Q: What does GGA-PBEsol give for tetragonal copper cadmium germanium selenide (biaxially strained by -2.4% in the (001) plane) (remark: doubtful)?
A: The mean in-plane stress, positive in tension is -1.709 GPa.

Task: estimate the CHGNet 0.3.0 (machine-learned potential) result for O4TaTi [No. 119].
Answer: bulk modulus 113 GPa

Task: estimate the SevenNet-0+D3(BJ) (machine-learned potential) result for AsLu2O8P [No. 119] (biaxially strained by -0.8% in the (100) plane).
Answer: volume 11.9 Å³ per atom

Q: What does GGA-PBEsol give for CaSrSn2O6 [P4/mmm] (at 12 GPa)?
A: The volume is 12.4 Å³ per atom.

Q: What does GGA-PBE give for rutile tin dioxide [No. 136]?
A: The energy relative to the P6222 structure is -471.8 meV/atom.

Q: What does rev-vdW-DF2 give for boron phosphide [No. 194] (3 GPa)?
A: The lattice constant a is 3.193 Å, the lattice constant c is 6.646 Å, the density is 2.365 g/cm³ and the mean distance to the nearest neighbour is 1.844 Å.
Experimentally, BP (diamond-like, F-43m) at ambient pressure has a density of 2.966 g/cm³.

Q: What does BLYP give for manganese diboride [No. 191] (remark: not the ground state)?
A: The density of states within about 0.2 eV of the Fermi level is 0.368 states/eV per atom, the mean Fermi velocity is 4.276 10⁵ m/s, the spin polarisation near the Fermi level is 3.60 % and the largest spin moment on one atom is 1.889 μB.
Measurements on MnB2 (P6/mmm) find an ordered moment of 2.6 μB (for Mn, by neutron diffraction).

Task: estimate the GGA-PBE result for C6Fe2La3Ru6 [No. 69].
Answer: energy of formation -0.08 eV per atom

Q: What does LDA+SOC give for Ge2HfS8Zr [No. 71]?
A: The theoretical band gap is 0.00 eV.

Task: estimate the GGA-PBE result for CdSSeZn [No. 156].
Answer: theoretical band gap 0.83 eV
When Cd0.5Zn0.5S0.5Se0.5 (wurtzite, P63mc) is measured, the band gap is 2.43 eV (film, 300 K, optical transmission).

Q: What does r²SCAN+D3(BJ) give for Sc2InN3 [P-3m1] (+2% biaxial strain in the (0001) plane)?
A: The theoretical band gap is 1.48 eV.

Q: What does r²SCAN give for TiNi4Al [F-43m] (-2.4% biaxial strain in the (001) plane)?
A: The density of states within about 0.2 eV of the Fermi level is 0.775 states/eV per atom, the energy relative to the unstrained cell is 12.82 meV/atom and the mean in-plane stress, positive in tension is -7.198 GPa.